Calculated properties

At the r2SCAN+rVV10 level, CsCuUTe₃ (Cmcm) shows an energy above hull of 0.0 meV/atom, a cohesive energy of 4.04 eV/atom, a density of 6.52 g/cm³ and a formation energy with spin-orbit coupling of -0.969 eV/atom.
According to DFT-HSE06, the (0001) Na₄CdP₂ surface (R3̄m) (Na termination above P, from the bulk band edges) has an ionization potential of 3.61 eV.
At the DFT-r2SCAN level, the (010) surface of Sr2Ga2S5 (Pbca) (ending in S over S and 2 Sr) shows a filled surface states above valence top of 0.73 eV, an empty surface states below conduction bottom of 0.17 eV and a tensile surface stress averaged over directions of -0.3 N/m.
According to r2SCAN with HSE06 band edges, fluorine incorporated on the oxygen sublattice in clinoenstatite (magnesium metasilicate) (P2₁/c) (site 4e at 0.39 0.22 0.51) has a transition level above valence band (+1/-1) of 4.69 eV and a transition level below conduction band (+1/-1) of 2.03 eV.
At the r2SCAN+rVV10 level, tantalum diselenide (Fmm2) shows a volume of 22.6 Å³/atom. As measured, TaSe2 (P63/mmc) has a volume of 21.75 Å³/atom (diffraction).
According to DFT-r2SCAN, the (111̄) AuAsO₄ surface (C2/c) (O (out of AsO₂) termination above AsO (out of AsO₂) and O) has a surface energy of 0.54 J/m2.
According to DFT-HSE06, Ti on Hf's site next to interstitial N in monoclinic HfO2 (P21/c) (remark: Ti_Hf–N_i(-3) can rearrange into a lower defect; Ti_Hf–N_i can rearrange into a lower defect) has a metastable transition level above valence band (-2/-3) of 3.09 eV and a metastable transition level below conduction band (-2/-3) of 2.60 eV.
According to DFT-r2SCAN, the (101̄0) Sc₃AgAl₃Si₂ surface (P6̄2m) (Sc termination above Si) has an outer atoms move out from slab middle (Sc) of -0.14 Å.